Computed values

Compound  Symmetry  Case  Theory  Remark  Result  expt.
Sn2ZrPtS4Se4  -  ultrathin sheet  GGA-PBEsol  -  VBM depth below vacuum 5.9 eV  -
MnP-type CrP  Pnma  -  PET-OMat-S (machine-learned potential)  -  V/N 12 A^3/atom  volume = 12.47 Å³/atom (diffraction)
Ag3AsO4  P-43n, #218  -  r²SCAN  -  DOS within ~0.4 eV of EF 0.255 states/eV per atom  -
AuPS4(100) slab  I-4, #82  d_slab = 6.6 Å  GGA-PBEsol  -  electron affinity (EA) 5.0 eV  -
CsGeBr2Cl  Cm  -  DFT-LDA  doubtful  enthalpy of formation -1.6 eV atom⁻¹  -
TaWN2  Pmm2, #25  point defect Ti_Ta, 1 out of 8  r²SCAN  -  DOS within ~0.4 eV of EF 0.353 states/eV per atom  -
Zn2Mn3O8  P63mc, #186  point defect V_O^0 (next to 2 Mn and 1 Zn), 26-atom host supercell  HSE03  -  calculated largest spacing between adjacent energy levels near the Fermi level 0.499 eV; calculated energy gap between occupied and unoccupied states 0.436 eV; cell spin magnetic moment 20 μ_B; largest on-site spin moment 3.615 μ_B  -
Mo3SnS8  P-6m2, #187  point defect V_Mo^0 (site 2 of 2), 36-atom host supercell  r2SCAN+D3(BJ)  -  DOS within ~0.4 eV of EF 0.114 states/eV per atom  -
Ta5NbN3  Cm, #8  point defect Nb_Ta^0 (site 3 of 3), 27-atom supercell, elemental reference states  DFT-LDA  doubtful: it includes the strain energy of another functional's geometry  formation enthalpy 0.0 eV  -
ordered Ta0.6Nb0.4C  C2/m, #12  point defect W_Ta (site 1 of 2), with 11.1% tungsten  GGA-PBEsol  -  unit-cell parameter a 10.41 Å; unit-cell edge length b 3.140 Å; c 7.687 Å; average of the 6 shortest interatomic distances from the doping site 2.206 Å; relative change in mean atomic volume -0.455 %  -
L12 LaSn3(111) slab  Pm-3m, #221  d_slab = 10.9 Å  SevenNet-l3i5 (machine-learned potential)  -  surface energy σ 0.3 J m⁻²  -
NbGeSb  P4/nmm  (100) surface, 5.5 Å film  GGA-PBEsol  -  WF 4.4 eV  -